First-principles data

When a (010)-oriented surface of scandium aluminum nitride (Sc3AlN4) [C2/m] (6.2 Å film) is calculated with HSEsol, the calculated E_g (direct) is 2.289 eV. We ran HSE06+D3(BJ) on γ-copper iodide (110) (4.2 Å film) and found that its calculated E_g (direct) is 3.283 eV. In the lab, bulk CuI (F-43m) shows a band gap of 2.95 eV.